Fe4SbAs (P4mm)
functional: PBEsol
average volume per atom: 13.6 Å^3/atom

Hg4PbSiP4 (Amm2)
functional: PBEsol
remark: doubtful: the cell's symmetry or starting geometry may have kept it from a lower structure
average volume per atom: 23.3 Å^3/atom

lanthanum palladium germanide LaPd2Ge2 (I4/mmm), uniaxially strained by -4.5% along [001]
functional: r2SCAN
average volume per atom: 19.3 Å^3/atom

SnPb3Se3Te (Pm)
functional: rev-vdW-DF2
average volume per atom: 30.4 Å^3/atom

chalcopyrite BeSnP2
functional: PBEsol
average volume per atom: 19.5 Å^3/atom

Ge2InSbTe5 (P3m1)
functional: rev-vdW-DF2
average volume per atom: 29.8 Å^3/atom

Ga5NP2As2 (R3m)
functional: PBE
average volume per atom: 20.1 Å^3/atom

LaGa6 (Pm-3m)
functional: LDA
average volume per atom: 27.4 Å^3/atom

Cu2InAlO4 (P-3m1), +1% biaxial strain in the (10-10) plane
functional: PBEsol
average volume per atom: 11.9 Å^3/atom

tetragonal BaTiO3 (P4mm), -1.5% uniaxial strain along [001]
functional: PBE
average volume per atom: 13.4 Å^3/atom
expt.: unstrained BaTiO3 (P4mm): volume 12.81 Å³/atom (298 K, diffraction)

CoRuAl2 (P4/mmm), +1.5% uniaxial strain along [001]
functional: PBE
average volume per atom: 12.7 Å^3/atom

titanium aluminum scandium oxide TiAlSc2O6 (R32)
functional: PBE
average volume per atom: 11.9 Å^3/atom

Zr2Si3CGe4 (R3m)
functional: PBEsol
average volume per atom: 17.5 Å^3/atom

Sn2PtS4Se2 (P3m1), at 1 GPa
functional: optB88-vdW
average volume per atom: 22.5 Å^3/atom

CoFe intermetallic (P3m1)
functional: MACE-MPA-0 (machine-learned potential)
average volume per atom: 11.6 Å^3/atom
expt.: CoFe (Pm-3m): volume 11.66 Å³/atom (diffraction)

indium aluminum nitride InAlN2 (R-3m), ε_biax = +1% in the (0001) plane
functional: optB88-vdW
average volume per atom: 11.1 Å^3/atom